{"compound": "Sr3Al3Si2SbO14", "space_group": "P321", "method": "r²SCAN", "ΔHf [eV per atom]": -3.2}
{"compound": "K2TeI6", "space_group": "R-3", "method": "TASK", "directionally averaged hole effective mass (harmonic mean) [m0]": 1.834}
{"compound": "C4H4Cl2HgN2O", "space_group": "P21/c", "system": "at 6 GPa", "method": "rVV10", "remark": "doubtful: two programs disagree under rVV10", "electron band mass [m0]": 1.39}
{"compound": "2H-WTe2", "system": "at 2 GPa", "method": "rev-vdW-DF2", "electron band mass [m0]": 0.39}
{"compound": "BiBa4I5", "space_group": "Immm, no. 71", "system": "+3.38% shear strain between [010] and [001]", "method": "HSE", "calculated Eg [eV]": 1.9}
{"compound": "CsGeO6Cl", "space_group": "P312, no. 149", "method": "optB88-vdW", "electron band mass [m0]": 0.65}
{"compound": "AgHfSi2", "space_group": "P4/nmm, no. 129", "system": "on the lattice of HfCuSi2", "method": "MS0", "near-Fermi-level density of states (DOS, window half-width ≈ 0.2 eV) [states/eV per atom]": 0.340}
{"compound": "cubic CdKF3", "method": "MS-B86bl", "calculated lowest direct bandgap [eV]": 4.944}
{"compound": "fluorite-type Al2Pt", "system": "+1% uniaxial strain along [111]", "observed": "unstrained Al2Pt (Fm-3m): volume = 17.20 Å³/atom (diffraction)", "method": "GGA-PBEsol", "average volume per atom [Å³/atom]": 17}
{"compound": "La2S2HF", "space_group": "P-6m2, no. 187", "system": "on the lattice of La2Se2HF", "method": "TASK", "electron band mass [m0]": 0.70}
{"compound": "MnRh7", "space_group": "Fm-3m", "method": "SevenNet-l3i5 (machine-learned potential)", "average volume per atom [Å³/atom]": 14}
{"compound": "MnFePtNi5", "space_group": "Amm2", "method": "r2SCAN+rVV10", "average volume per atom [Å³/atom]": 12}
{"compound": "OsRbF6", "space_group": "R-3m, no. 166", "method": "AM05", "net spin moment [μ_B/atom]": 0.4}
{"compound": "BiLi9Sb2", "space_group": "Immm, no. 71", "system": "-0.75% biaxial strain in the (001) plane", "method": "GGA-PBEsol", "remark": "without LO-TO splitting", "top zone-centre optical mode [cm⁻¹]": 402}
{"compound": "Pd2Pt2Ca2P3", "space_group": "I-4m2, no. 119", "method": "PET-MAD-S 1.6 (machine-learned potential)", "average volume per atom [Å³/atom]": 18}
{"compound": "C6H5I2N", "space_group": "P212121, no. 19", "method": "AK13", "calculated lowest direct bandgap [eV]": 3.319}
{"compound": "SrAg2GeSi", "space_group": "I4mm", "method": "vdW-DF2", "average volume per atom [Å³/atom]": 24}
{"compound": "Ni2PtAl5", "space_group": "I4/mmm, no. 139", "method": "EAM (force field)", "incompressibility [GPa]": 111}
{"compound": "SnCoIrMn", "space_group": "F-43m, no. 216", "method": "MS0", "average volume per atom [Å³/atom]": 14}
{"compound": "C2H2N2S", "space_group": "Pnma", "system": "at 2 GPa", "method": "r2SCAN+D3(BJ)", "average volume per atom [Å³/atom]": 12}
{"compound": "Ag5PtNi3", "space_group": "Imm2, no. 44", "system": "spins ferromagnetic", "method": "BEEF-vdW", "net spin moment [μ_B/atom]": 0.1}
{"compound": "CuLi2NiO4", "space_group": "P2/m, no. 10", "method": "vdW-DF", "net spin moment [μ_B/atom]": 0.3}
{"compound": "C12H10Cl2HgN2O4", "space_group": "P-1, no. 2", "system": "at 1.5 GPa", "observed": "C12H10Cl2HgN2O4 (P-1) at ambient pressure: volume = 11.63 Å³/atom (298 K, diffraction)", "method": "r2SCAN+D3(BJ)", "average volume per atom [Å³/atom]": 10}
{"compound": "VS2", "space_group": "R3m, no. 160", "system": "at 0.5 GPa", "method": "r²SCAN", "net spin moment [μ_B/atom]": 0.3}